Na2Zn(SO4)2·4H2O (P21/c): calculated and measured properties

Volume. Calculations give 9.78 Å³/atom with r2SCAN meta-GGA. Measurements give 9.85 Å³/atom (170 K, diffraction).